DFT results

BaPd(SeO$_3$)$_2$ (#15) / hybrid DFT (HSE06) / computed band gap: 3.45 eV [observed: band gap = 2.15 eV (powder, diffuse reflectance absorption edge)]
Ba$_4$Ir$_2$O$_9$ (#164) / DFT (r2SCAN) / volume: 15.9 Å³ per atom
MnSi2 (P4/mmm), (001) surface / DFT (r2SCAN) / work function: 4.97 eV
Hf$_3$N$_4$ (#220) / hybrid DFT (HSE06) / volume: 15.4 Å³ per atom
ordered Cd$_{0.5}$Zn$_{0.5}$P$_2$ (#7) / DFT (r2SCAN) / volume: 21.4 Å³ per atom
CaEr$_2$S$_4$ (#62) / DFT (r2SCAN) / bulk modulus: 70 GPa
TiMo7N12 (Cm), (112) surface / DFT (PBEsol) / surface energy: 1.86 J/m²
ordered In$_{1.5}$Al$_{0.5}$O$_3$ (#148) / DFT (r2SCAN) / shear modulus: 78 GPa / Young's modulus: 205 GPa